r2SCAN+SOC gives rhombohedral Na₃S₃SeV (space group R3m) a cell volume per atom of 40.3 Å³ per atom.
r2SCAN+D4 gives trigonal Al₆As₃PSb₂ (space group P3m1) a cell volume per atom of 24.3 Å³ per atom.
r²SCAN gives WAg (space group P4/nmm) a cell volume per atom of 16.8 Å³ per atom.
LDA predicts that cubic RhTa₃ (space group Pm3̄n) has a cell volume per atom of 16.2 Å³ per atom.
r2SCAN+SOC predicts that L12 Pt₃Sn (-1% isotropic strain within the (001) plane) has a cell volume per atom of 16.2 Å³ per atom. When unstrained Pt3Sn (Pm-3m) is measured, the volume is 16.00 Å³/atom (diffraction).
GGA-PBEsol predicts that monoclinic AgCuSe₄Y₂ (space group Cm) has a cell volume per atom of 23.5 Å³ per atom.
EAM (force field) gives body-centered cubic W a cell volume per atom of 15.8 Å³ per atom. Experiment gives W (Im-3m) a volume of 15.85 Å³/atom (diffraction).
GGA-PBEsol predicts that YNbO4 (space group Cmmm) has a cell volume per atom of 13.1 Å³ per atom. Experimentally, YNbO4 (C2/c) has a volume of 12.22 Å³/atom (diffraction).
GGA-PBEsol predicts that paramontroseite O₂V (-1.2% isotropic strain within the (010) plane) has a cell volume per atom of 10.2 Å³ per atom. Experimentally, unstrained O2V (Pnma) has a volume of 11.21 Å³/atom (diffraction).
TM predicts that tetragonal Ga₃In₂SiY₆ (space group I4mm) has a cell volume per atom of 23.2 Å³ per atom.
r²SCAN predicts that rhombohedral BaBiCaO₆Sb (space group R3) has a cell volume per atom of 15.0 Å³ per atom.
r²SCAN gives YSc2InN4 (space group Cmmm) a cell volume per atom of 12.6 Å³ per atom.
LDA gives monoclinic S₂Sb₃ScSe₄ (space group Pm) a cell volume per atom of 24.2 Å³ per atom.
r2SCAN+D4 gives monoclinic AlGa₃PSb₃ (space group Cm) (+2% isotropic strain within the (010) plane) a cell volume per atom of 27.1 Å³ per atom.
r²SCAN gives hexagonal AuLa₂Si₂Zn (space group P6̄m2) a cell volume per atom of 23.2 Å³ per atom.
PET-OMat-S (machine-learned potential) gives orthorhombic AlCoRu (space group Cmcm) a cell volume per atom of 13.0 Å³ per atom.
HSE06 gives monoclinic Hf₃S₈Zr (space group P2/m) a cell volume per atom of 22.1 Å³ per atom.
rVV10 predicts that orthorhombic GaRhS (space group Pmn2₁) has a cell volume per atom of 17.1 Å³ per atom.
PET-MAD-S 1.6 (machine-learned potential) predicts that CuAl2-type NiTa₂ (-3% isotropic strain within the (001) plane) has a cell volume per atom of 14.8 Å³ per atom. When unstrained NiTa2 (I4/mcm) is measured, the volume is 15.69 Å³/atom (diffraction).
r²SCAN gives trigonal CF₂In₂ (space group P3̄m1) a cell volume per atom of 13.1 Å³ per atom.
HSE06 predicts that monoclinic AlF₄In (space group C2/c) (remark: doubtful) has a cell volume per atom of 13.9 Å³ per atom.
SevenNet-0 (machine-learned potential) predicts that Ca3CoO6 (space group C2/m) has a cell volume per atom of 12.5 Å³ per atom.
LDA predicts that trigonal C₂SiZr (space group P3m1) (pressurized to 10 GPa) has a cell volume per atom of 12.2 Å³ per atom.
GGA-PBEsol predicts that löllingite-type As₂Ru (+3% uniaxial strain parallel to [001]) has a cell volume per atom of 16.9 Å³ per atom. Measurements on unstrained As2Ru (Pnnm) find a volume of 16.61 Å³/atom (diffraction).